DFT results

| formula | symmetry | case | expt. | functional | remark | result |
|---|---|---|---|---|---|---|
| Sc2CoSi2 | C2/m | - | - | MS-B86bl | - | density of states N(E) averaged over approximately EF ± 0.2 eV 0.682 states/eV per atom |
| Rb2Au2SeTe(010) slab | Amm2 | 7.0 Å film | - | SG4 | doubtful: the cells may differ in a second way, such as a distortion that only some of them made, so their differences needn't come from the stated change | VBM depth below vacuum 4.37 eV |
| Fe4CoAl2 | R-3m | (0001) surface, 17.3 Å film | - | DFT-LDA | doubtful: it includes the strain energy of another functional's geometry | specific surface energy 3.36 J/m^2 |
| Mg3Zn2(100) slab | Immm | 6.6 Å film | - | r2SCAN+D3(BJ) | - | specific surface energy 1.08 J/m^2 |
| MgScRhZn | F-43m | Cu incorporated on the Rh sublattice (CuRh), 1 in 8 | - | r2SCAN+SOC | - | density of states N(E) averaged over approximately EF ± 0.4 eV 0.537 states/eV per atom |
| red lead (Pb3O4) | Pbam | P incorporated on the O sublattice (PO) (3-fold site), 1 in 16 | - | MS1 | doubtful: it includes the strain energy of another functional's geometry | substitutional energy 3.92 eV |
| PtNi3(100) slab | I4/mmm | 3.6 Å film | - | GGA-PBEsol | - | net magnetization 0.67 μ_B/atom |
| bridgmanite (magnesium metasilicate) | Pnma | As incorporated on the O sublattice (AsO) (4-fold site), 1 in 24 | - | PBEsol+D3(BJ) | - | net spin magnetisation per cell 1 Bohr magnetons; maximum local spin moment 0.539 Bohr magnetons |
| ScPtZn | P31m | neutral Zn vacancy (VZn), 27-atom cell | - | r²SCAN | - | mean outward NN displacement Δr around the defect -0.073 angstrom; greatest distance moved by any host atom 0.247 angstrom |
| HfSn2SiO8 | Immm | - | - | TASK | - | calculated E_gap 3.94 eV |
| Mg4La2PtCu | Amm2 | neutral La on the Mg site (LaMg) (next to 2 Cu, 5 La, 4 Mg and 1 Pt), 32-atom cell | - | GGA-PBEsol | - | density of states N(E) averaged over approximately EF ± 0.4 eV 0.672 states/eV per atom |
| MgSc3N | P1 | O incorporated on the N sublattice (ON) (site 2 of 2), 1 in 6 | - | r²SCAN | - | density of states N(E) averaged over approximately EF ± 0.4 eV 0.865 states/eV per atom |
| YCuMnGe2 | I-4m2 | neutral Ge-on-Cu antisite, 25-atom cell, from the pure elements | - | GGA-PBEsol | - | E_form 0.77 eV |
| barium titanate (BaTiO3) | Pm | - | - | r²SCAN | - | lattice parameter along the a axis 3.981 angstrom; b 3.981 angstrom; length of lattice vector c 4.085 angstrom |
| WCu4Al3 | - | thin (110)-oriented layer, about 8 Å thick | - | GGA-PBEsol | - | calculated E_gap 0.00 eV |
| In8Te3Se4S | Pm | neutral O interstitial, 32-atom cell | - | GGA-PBEsol | - | calculated largest energy gap near the Fermi level 0.399 eV; calculated energy separation between the highest filled and lowest empty states 0.399 eV |
| MgMnAu2 | P4/mmm | (110) surface, 4.5 Å film | - | GGA-PBEsol | - | maximum local spin moment 4.139 Bohr magnetons |
| Cd2HgTe3 | Pmn21 | (100) surface, 4.6 Å film | - | SevenNet-l3i5 (machine-learned potential) | - | specific surface energy 0.11 J/m^2 |
| kesterite-type CZTSe | - | Na incorporated on the Cu sublattice (NaCu) (site 2 of 2), 1 in 10 | - | PET-OMAD-S+D3(BJ) (machine-learned potential) | - | substitutional energy -1.06 eV |
| Ca4AuZn | P4/mmm | - | - | r2SCAN+D3(BJ)-ATM | - | density of states N(E) averaged over approximately EF ± 0.2 eV 0.749 states/eV per atom |
| K2CaSn2S4(010) slab | C2/m | 6.0 Å film | - | GGA-PBEsol | - | electron affinity (EA) 2.29 eV |
| SrPt6Ga4 | P-6m2 | neutral C interstitial, 33-atom cell | - | GGA-PBEsol | - | density of states N(E) averaged over approximately EF ± 0.4 eV 0.374 states/eV per atom |
| RbGdSe2 | R-3m | - | a = 4.247, c = 23.689 Å (153 K, X-ray diffraction) | GGA-PBEsol | - | lattice parameter along the a axis 4.216 angstrom; length of lattice vector c 23.55 angstrom; crystal density 5.506 g/cm3; average nearest-neighbor distance 3.015 angstrom; mean interatomic distance between rubidium and its 6 nearest neighbouring atoms 3.397 angstrom |
| orthorhombic silicon diphosphide | Pnma | two-dimensional (2D) nanosheet, 2 layers | - | r2SCAN+D3(BJ) | - | reciprocal of the direction-averaged inverse hole effective mass 5.704 m_e |